r²SCAN run on triclinic Li3O3Rh (P-1, No. 2) finished: cell volume per atom = 9 A^3/atom
PBE run on orthorhombic As4Be3K2Si (C222, No. 21) finished: cell volume per atom = 21 A^3/atom
r2SCAN+rVV10 run on Pb2PtI6 (P21/c) finished: cell volume per atom = 40 A^3/atom
r²SCAN run on tetragonal sodium fluoroborate (I-4, No. 82) finished: cell volume per atom = 22 A^3/atom [measured: NaBF4 (Cmcm): volume = 12.11 Å³/atom (diffraction)]
r2SCAN+rVV10 run on orthorhombic AgAuHgP2 (Cmcm, No. 63) finished: cell volume per atom = 21 A^3/atom
r²SCAN run on orthorhombic Ce3Tl5 (Cmcm, No. 63) finished: cell volume per atom = 29 A^3/atom
PBE run on RbPrTe4 (P4/nbm) finished: cell volume per atom = 38 A^3/atom [measured: volume = 36.39 Å³/atom (diffraction)]
r²SCAN run on monoclinic BeF6KSb (P21, No. 4) finished: cell volume per atom = 18 A^3/atom
r²SCAN run on Rb2Hg3F9 (Cmmm) finished: cell volume per atom = 19 A^3/atom
r²SCAN run on CeRhPt2 (P3121) finished: cell volume per atom = 17 A^3/atom
HSE06 run on trigonal N4ThZn4 (P-3m1, No. 164) finished: cell volume per atom = 14 A^3/atom
r2SCANh run on Li3MgZn2As3 (Imm2) finished: cell volume per atom = 18 A^3/atom